Simulation summary

We ran DFT (r2SCAN) on GaAl3N4 [P-43m] and found that its computed energy band gap is 3.97 eV. In experiments on Al0.75Ga0.25N (alloy, wurtzite, P63mc), the band gap is 5.25 eV (film, 300 K, deep-UV photoluminescence).
When Sc2HfO5 [Cmc21] is calculated with DFT (r2SCAN), the computed energy band gap is 5.27 eV.
When ordered PdGe0.25Si0.75 [Pm, #6] is calculated with revPBE, the computed energy band gap is 0.00 eV.
We ran GW (G₀W₀@PBEsol) on ferroelectric orthorhombic zirconia (at a pressure of 7.5 GPa) and found that its computed energy band gap is 5.59 eV. Measurements on ZrO2 (phase not stated) at ambient pressure find a band gap of 5.8 eV (indirect).